Computed values

formula  space group  case  functional  remark  result  lab value
Zr₂HfCN₂  #5  C2 order with 56% unlike pairs  PET-OMAD-S (machine-learned potential)  -  ΔH_f -1.69 eV per atom  -
CdHg2Se3  P3m1  -  PBE0  doubtful: the run may have ended in a false, metastable or unconverged electronic or spin state  calculated band gap E_g 0.39 eV  -
Al₂GaScN₄  #8  at 10 GPa  GGA-PBEsol  -  average volume per atom 11.1 Å^3/atom  -
orthorhombic CrB  -  -1.6% biaxial strain in the (001) plane  GGA-PBEsol  -  a-axis lattice constant 2.846 angstrom; b-axis length 7.650 angstrom; c 2.921 angstrom; ρ_calc 6.560 g/cc; average nearest-neighbour interatomic distance 1.950 angstrom; minimum first-shell distance around Cr 2.131 angstrom  CrB (Cmcm): a = 2.967, b = 7.853, c = 2.927 Å (polycrystal, X-ray diffraction, on the paper's own axes); unstrained CrB (δ, orthorhombic, Cmcm): density = 6.1 g/cm³
ReMoW₂Se₈  #6  -  LDA  -  DOS within ~0.4 eV of E_F 0.320 states/eV per atom  -
GaIn₃P₄  #38  -  MS2  -  calculated band gap E_g 1.02 eV  In0.75Ga0.25P (P63mc): band gap = 1.6 eV (nanostructure, 10 K, photoluminescence assigned to band-to-band emission)
Cr₇Ta₆  #166  -  GGA-PBE  -  DOS within ~0.4 eV of E_F 0.894 states/eV per atom; isotropic shear modulus μ (Hill approximation) 76.99 GPa; modulus of elasticity (Hill average) 207.7 GPa; C11 334.8 GPa; C12 181.0 GPa; C13 173.6 GPa  -
AlInO₃  #194  -1.5% biaxial strain in the (0001) plane  HSE06@PBE  -  calculated minimum direct band gap 4.506 eV  -
1T-HfS2  P-3m1  +2% uniaxial strain along [1-100]  LDA  -  hole effective mass m_h* harmonically averaged over directions 0.629 mₑ  -
BiAgZn₂O₄  #26  +1.5% biaxial strain in the (001) plane  GGA-PBEsol  -  DOS within ~0.4 eV of E_F 0.316 states/eV per atom; energy relative to the unstrained structure 3.013 meV per atom; average in-plane stress (σ_xx + σ_yy)/2 (tensile > 0) 2.534 GPa  -
NiO  #225  -  RPBE  not the ground state; doubtful  average volume per atom 9.7 Å^3/atom  volume = 9.11 Å³/atom (diffraction)
Ta₃LaO₉  #12  +2% uniaxial strain along [010]  GGA-PBEsol  doubtful  conduction-band effective mass 0.46 mₑ  -
LaYTi2O6  Pm  -  SCAN  -  DOS within ~0.2 eV of E_F 0.172 states/eV per atom; spin polarization near E_F 99.99 %; maximum local spin moment 0.810 Bohr magnetons  -
Ru₄Mo₃Ti  #65  -  LDA  -  DOS within ~0.2 eV of E_F 0.597 states/eV per atom  -
delafossite CuTaN2  R-3m  -2% uniaxial strain along [1-100]  GGA-PBE  -  hole effective mass m_h* harmonically averaged over directions 0.328 mₑ; energy relative to the unstrained structure 5.202 meV per atom; tension-positive uniaxial stress -6.476 GPa  -
Nb2Se3Te  P3m1  P3m1 order with 20% unlike pairs  GGA-PBEsol  -  DOS within ~0.4 eV of E_F 0.731 states/eV per atom  -
ZnMg₃O₄  #12  +1.5% biaxial strain in the (001) plane, other dimensions held  mBJ  -  calculated minimum direct band gap 5.067 eV  -
ZrHfGe₂O₈  #119  -  GGA-PBEsol  -  calculated band gap E_g 4.25 eV  -
Na₄Br₃Cl  #221  at 1 GPa  BLYP  -  hole effective mass m_h* harmonically averaged over directions 1.121 mₑ  -
MgKAs  #186  -  TPSS  -  calculated minimum direct band gap 0.546 eV  -
AlGaAsSb  #25  -1% uniaxial strain along [100]  PBE+D3(BJ)  doubtful: the gap is so narrow that the bands may be crossed or inverted  calculated minimum direct band gap 0.185 eV  -
W3MoS4Se4  P3m1  -  PBE+D3(BJ)  -  conduction-band effective mass 0.57 mₑ  -
Mg₄Se₃S  #221  -  GGA-PBEsol  -  calculated band gap E_g 1.89 eV  -
Mg6ZnO7  R-3m  -0.75% biaxial strain in the (10-10) plane  rigid-ion Morse (force field)  -  energy relative to the unstrained structure 1.173 meV per atom; average in-plane stress (σ_xx + σ_yy)/2 (tensile > 0) -2.681 GPa  -